Simulation summary

DFT-PBEsol gives Ta2Co (I4/mcm) (-3% biaxial strain in the (001) plane) a volume of 14.5 Å³/atom. In experiments on unstrained Ta2Co (I4/mcm), the volume is 15.49 Å³/atom (diffraction).

optB86b-vdW gives Sb1 V1 Zr1 (I4/mmm, No. 139) a volume of 19.4 Å³/atom.

r²SCAN+D3(BJ) predicts that Ru1 Ta1 V1 W1 (P4mm, No. 99) (-1.5% uniaxial strain along [110]) has a volume of 14.9 Å³/atom.

DFT-HSE06 gives Ta6Cd3Ag (Amm2) a volume of 18.8 Å³/atom.

DFT (LDA) gives Ag1 Cu1 In2 S4 (I-4, No. 82) a volume of 21.5 Å³/atom.

r²SCAN+SOC predicts that F6 W1 Yb1 (Fm-3m, No. 225) has a volume of 18.7 Å³/atom.

GFN1-xTB (tight binding) gives Ge5 Si3 (Cm, No. 8) (+1% biaxial strain in the (010) plane) a volume of 23.7 Å³/atom.

DFT-r2SCAN predicts that hexagonal gallium nitride (-1.2% uniaxial strain along [1-100]) has a volume of 11.4 Å³/atom. Measurements on unstrained GaN (P63mc) find a volume of 11.52 Å³/atom (diffraction).

PET-OMat-S (machine-learned potential) gives Ti<sub>2</sub>GeC MAX phase (P6<sub>3</sub>/mmc, No. 194) a volume of 13.4 Å³/atom.

MS1 gives Ba1 Ca1 (P4/mmm, No. 123) a volume of 55.6 Å³/atom.

DFT-PBEsol predicts that L21 ZrCu<sub>2</sub>In (at 6 GPa) has a volume of 15.3 Å³/atom. Experiment gives ZrCu2In (Fm-3m) at ambient pressure a volume of 16.15 Å³/atom (diffraction).

MS-PBEl predicts that Au1 Mo1 Zr2 (Fm-3m, No. 225) (+3% biaxial strain in the (001) plane) has a volume of 19.5 Å³/atom.

vdW-DF3-opt2 gives 1T-titanium diselenide (+1.2% uniaxial strain along [11-20]) a volume of 21.5 Å³/atom. In the lab, unstrained TiSe2 (P-3m1) shows a volume of 21.60 Å³/atom (diffraction).

LAK gives Ag2 Li1 Nb1 Se4 (P-42m, No. 111) a volume of 31.7 Å³/atom.

PET-OMAD-S (machine-learned potential) predicts that Si6CSn4Ge (P1) has a volume of 22.1 Å³/atom.

DFT-PBEsol gives Al4 As1 P2 Sb1 (Amm2, No. 38) (-1.5% biaxial strain in the (001) plane) a volume of 22.7 Å³/atom.